First-principles data

## silver antimony disulfide (P2/c), (010)-oriented surface, 11.4 Å film
HSE12 results
calculated smallest direct gap: 1.875 eV
lab value: bulk AgSbS2 (miargyrite, monoclinic, Cc): band gap 1.72 eV (powder, diffuse reflectance spectroscopy)

## Al₂NP (Pmc2₁), (110)-oriented surface, 9.0 Å film
PBEsol results
calculated smallest direct gap: 1.879 eV